dihafnium silicide in I4/mcm (under uniaxial strain of +2% in the [110] direction, other dimensions fixed) was studied in DFT (PBEsol), where its lowest ω_opt(Γ) (< 0 if imaginary) equals 103.4 cm^-1.
Within PBEsol+SOC, rhombohedral barium titanate in R3m is found to have a computed band gap of 2.22 eV. As measured, BaTiO3 (tetragonal, P4mm) has a band gap of 3.2 eV (approximate).
Within DFT-LDA, Bi2SbAsSe2Te4 in Pm is found to have a computed band gap of 0.20 eV.
Pd4Cr in I4/m was studied in HSE06 hybrid DFT (remark: not the ground state), where its mean density of states in a window of roughly ±0.2 eV centred on E_F equals 0.508 states/eV per atom, its degree of spin polarisation around E_F equals 58.40 % and its highest spin magnetic moment among all atomic sites equals 3.644 μ_B.
CdCu2I4 in P-42m was studied in TASK, where its orientationally averaged effective hole mass (harmonic average) equals 1.000 m_e.
Within HSE06 hybrid DFT, CdAgLaP2 in P3m1 is found to have a computed minimum direct band gap of 1.544 eV.
Within HSE06 hybrid DFT, Al2Ga3PSb4 in R3m is found to have a formation enthalpy of -0.26 eV atom⁻¹.
Within HSE06 hybrid DFT, iron platinum in P4/nmm (remark: doubtful: it relaxed to a cell whose proportions differ from the given one's by over 8%) is found to have a net magnetic moment μ of 1.83 μB per atom. In experiments on FePt (P4/mmm), the saturation moment per atom is 1.7 μB (magnetization).